DFT results

crystal & space group & theory & volume [Å3/atom] & experiment \\
\hline
Ba2Pt6InSi & C2/m & DFT (r2SCAN) & 22.5 & - \\
VRh$_3$Pt$_2$ & #65 & DFT (r2SCAN) & 14.1 & - \\
La$_{10}$NiSi$_5$ & #42 & DFT (r2SCAN) & 28.2 & - \\
C$_{16}$H$_{12}$O$_2$S$_9$ & #2 & r2SCAN+rVV10 & 12.4 & volume 12.78 Å³/atom (150 K, diffraction) \\
Y$_3$Mg$_3$IrPtCu & #174 & DFT (r2SCAN) & 20.9 & - \\
Cr$_2$SnTe$_4$ & #227 & r2SCAN+rVV10 & 29.8 & - \\
K$_2$BaBe$_2$H$_8$ & #166 & DFT (r2SCAN) & 13.3 & - \\
YCo$_2$B$_2$ & #139 & DFT (r2SCAN) & 11.8 & volume 11.84 Å³/atom (diffraction) \\
MgTiB$_4$ & #191 & DFT (r2SCAN) & 9.1 & - \\
Mg$_3$IrAl$_3$Si$_2$ & #189 & DFT (r2SCAN) & 17.0 & - \\
SrRhPt2Ga4 & R-3m & DFT (r2SCAN) & 18.3 & - \\
MnCo$_5$Ga$_4$ & #123 & DFT (r2SCAN) & 11.7 & - \\
BaAg$_2$ScSe$_4$ & #23 & r2SCAN+rVV10 & 26.5 & - \\
Sr$_3$Au$_2$In$_4$ & #12 & DFT (r2SCAN) & 28.0 & - \\
Cu$_3$Fe$_4$(PO$_4$)$_6$ & #2 & r2SCAN+U & 11.0 & - \\
YbBe2H6 & P-1 & DFT (r2SCAN) & 9.4 & - \\
Li$_4$NiSi$_2$O$_7$ & #1 & r2SCAN+U & 9.9 & - \\
SrNbIr & #129 & DFT (r2SCAN) & 25.5 & - \\
Nb2Mo8Ga & C2/m & DFT (r2SCAN) & 15.9 & - \\
Hf$_2$FePd & #123 & DFT (r2SCAN) & 17.0 & - \\
Sr$_2$HgO$_2$Br$_2$ & #12 & DFT (r2SCAN) & 23.6 & - \\
Li$_2$MnCr(PO$_4$)$_2$ & #11 & r2SCAN+U & 10.7 & - \\
Mg$_4$RhBi & #15 & DFT (r2SCAN) & 24.5 & - \\
SrPd4Ga6 & P-6m2 & DFT (r2SCAN) & 17.4 & - \\
Mg2RhGa8 & P4/mmm & DFT (r2SCAN) & 17.3 & - \\
V$_6$AuGa & #12 & DFT (r2SCAN) & 14.0 & - \\
GdErAg$_2$S$_4$ & #35 & DFT (r2SCAN) & 21.9 & - \\
ordered Ba$_{0.5}$Sr$_{0.5}$F$_2$ & #123 & DFT (r2SCAN) & 18.0 & - \\
La$_6$Ir$_2$PtN & #14 & DFT (r2SCAN) & 26.9 & - \\
LaYCo$_6$ & #160 & DFT (r2SCAN) & 15.3 & - \\
Ca4Ag5Si3 & Cm & DFT (r2SCAN) & 21.2 & - \\
NaAgSnCl6 & P-31c & r2SCAN+rVV10 & 24.4 & - \\